Computed values

When Cs₃LaSb₂O₆ [P-3m1] is calculated with r²SCAN, the V_zz(La) is 0.51 ×10²¹ V/m², the La quadrupolar asymmetry parameter η_Q is 0.00, the magnitude of e²qQ/h at the La site is 2.52 MHz, the position of the highest-frequency peak in the lanthanum NQR spectrum is 0.540 MHz, the V_zz(Sb) is -29.2 ×10²¹ V/m² and the Sb quadrupolar asymmetry parameter η_Q is 0.00.
We ran r²SCAN on Li₂YPuO₆ [R-3] and found that its in-plane (ab) hole effective mass is 5.8 m_0 and its hole effective mass along [001] is 5.5 m_0.
When palladium ditelluride [C2/m] is calculated with r²SCAN+rVV10 (remark: metallic, and in good metals electrons carry most of the heat), the Pugh ratio (K/G) is 2.94, the longitudinal sound velocity is 3.62 km s⁻¹, the transverse elastic wave velocity v_t is 1.75 km s⁻¹, the mean sound velocity v_m is 1.97 km s⁻¹, the θ_Debye is 200 K and the minimum lattice thermal conductivity is 0.46 W/m-K. In experiments on PdTe2 (CdI2-type 1T, P-3m1), the Debye temperature is 207 K (single crystal, calorimetric, specific heat).
When Nb₂Ni₃B₂ [Cmmm] is calculated with r²SCAN, the ε_2^inter(3 eV) is 19 and the ε_2^inter(5 eV) is 8.7.